Simulation summary

Sc₂Au₂Zn₃ (C2/m), biaxially strained by -1.2% in the (100) plane by DFT (PBEsol) → density of states within about 0.2 eV of the Fermi energy 0.543 states/eV per atom, energy difference ΔE with respect to the unstrained lattice 2.443 meV atom⁻¹, average in-plane stress (tensile positive) -1.795 GPa
C₁₆H₂₂Br₆F₂P₂Sn (P1̄) by SevenNet-l3i5+D3(BJ) (machine-learned potential) → lowest optical-branch frequency at the BZ center (negative for an imaginary mode) 17.59 cm^-1
Ba₄Pt (Pm3̄m), (001) in-plane biaxial strain of +1.5%, no out-of-plane cell relaxation by r2SCAN+rVV10 → calculated band gap E_g 0.00 eV
Na4MgSi2Se6 (C2), -2% uniaxial strain along [100] by HSE06 hybrid DFT (remark: doubtful) → effective mass of electrons 0.71 m_e
ordered Ti₀.₅Zr₁.₅Si₀.₅Ge₀.₅ (P6̄m2) by DFT (PBEsol) → density of states within about 0.2 eV of the Fermi energy 0.364 states/eV per atom
HfZrSeO5 (Pm), -1% uniaxial strain along [010] by MVS (remark: doubtful: the differences between the cells may be largely numerical noise or rounding) → effective mass of electrons 0.58 m_e
Cr₄Mg₂CAs (P3̄m1) by DFT (PBEsol) → total magnetic moment per atom 0.06 μB per atom
IrNi3Ge2Si2 (Pm), -1.2% uniaxial strain along [001] by DFT (PBEsol) → volume per atom 13.1 Å³/atom
ordered In₀.₅Al₁.₅NAs (Cm), at 3 GPa by PET-MAD-S 1.6 (machine-learned potential) → volume per atom 16.6 Å³/atom
Ga₂AlN₂P (Imm2) by DFT (PBEsol) → B_0 139 GPa
Pb₃Cd₂S₅ (I4/mmm) by DFT (PBEsol) → lowest optical-branch frequency at the BZ center (negative for an imaginary mode) -61.71 cm^-1
MgCu2GeTe4 (Fmm2) by HSEsol → calculated band gap E_g 0.82 eV
CrWP₈ (C2) by PBEsol+DMFT → maximum PM-phase persistent d-shell moment 0.086 μ_B, maximum instantaneous local moment of a d shell 1.826 μ_B, quasiparticle mass renormalisation 1.083
C4O2S4 (P21/c), at 1.5 GPa by PET-OMat-S+D3(BJ) (machine-learned potential) → volume per atom 15.6 Å³/atom; vs measured: C4O2S4 (P21/c) at ambient pressure: volume = 17.27 Å³/atom (293 K, diffraction)
KHgS (C2/m) by DFT (PBEsol) (remark: doubtful) → average high-frequency dielectric constant 6.525, directionally averaged long-wavelength refractive index 2.554
Zr₄HfCrN₆ (C2/m) by vdW-DF-C09 → total magnetic moment per atom 0.12 μB per atom
V₃MnIr₄ (Cmmm) by DFT (PBEsol) → density of states within about 0.2 eV of the Fermi energy 0.872 states/eV per atom, spin polarization near the Fermi level -4.54 %, maximum site-projected spin moment 1.759 μ_B
Au₂AgIn₂Sn (R3m), biaxially strained by -3.6% in the (0001) plane by DFT (PBEsol) → density of states within about 0.2 eV of the Fermi energy 0.327 states/eV per atom, average in-plane stress (tensile positive) -2.745 GPa
P₄SO₆ (P2₁/c) by PET-OMat-S+D3(BJ) (machine-learned potential) (remark: without LO-TO splitting) → highest phonon wavenumber at q = 0 (without LO–TO splitting) 915 cm^-1
C₃₀H₁₈ (P2₁/c), at 6 GPa by GW (G0W0@r2SCAN) → calculated lowest direct bandgap 3.454 eV
RhCu₅ (R32) by OFR2 → formation enthalpy 0.04 eV per atom
ScBiFe₂O₆ (R3), moments aligned ferromagnetically by r2SCAN meta-GGA → total magnetic moment per atom 1.00 μB per atom
Pt₂Ni₃Al₅ (P2/m), under uniaxial strain of -2.4% in the [001] direction by r2SCAN meta-GGA → a-axis length 6.489 Å, b-axis lattice constant 3.070 Å, c-axis lattice parameter 6.412 Å, density 9.115 g/cm^3, average nearest-neighbour interatomic distance 2.516 Å, min. Pt–1NN distance 2.586 Å
C₂N₂ (Pbca) by HSE06+D3 → volume per atom 17.4 Å³/atom
Fe3Pt2 (P63/mmc) by DFT (PBEsol) → calculated band gap E_g 0.00 eV
C₂H₈N₄O₃ (P2₁/c), at 1 GPa by r2SCAN+D3(BJ) → a-axis length 8.786 Å, b-axis lattice constant 4.853 Å, c-axis lattice parameter 12.68 Å, density 1.673 g/cm^3, average nearest-neighbour interatomic distance 1.074 Å, min. H–1NN distance 0.979 Å
tetragonal CHN, at 1 GPa by PBEsol+D3 → calculated band gap E_g 6.82 eV
As₃SeS₂Cl₃ (P1), P1 ordered phase, 40% dissimilar pairs by HSE06+D3(BJ) (remark: doubtful: it includes the strain energy of another functional's geometry) → formation enthalpy -0.28 eV per atom
Pt₅Ni₃ (I4̄m2) by MACE-MPA-0 (machine-learned potential) → isotropic shear modulus μ (Hill approximation) 74.91 GPa, isotropic Young's modulus in the Voigt–Reuss–Hill (VRH) scheme 202.9 GPa, elastic modulus C11 297.2 GPa, elastic modulus C12 202.3 GPa, elastic modulus C13 195.0 GPa, elastic modulus C33 310.5 GPa
UO₂H₂ (R3̄m) by rVV10 → lowest optical-branch frequency at the BZ center (negative for an imaginary mode) 136.3 cm^-1
Fe₂PtNiN (P4/mmm) by r2SCAN meta-GGA → volume per atom 11.3 Å³/atom
MgHg₂S₂Se (C2) by r2SCAN+rVV10 → effective mass of electrons 0.36 m_e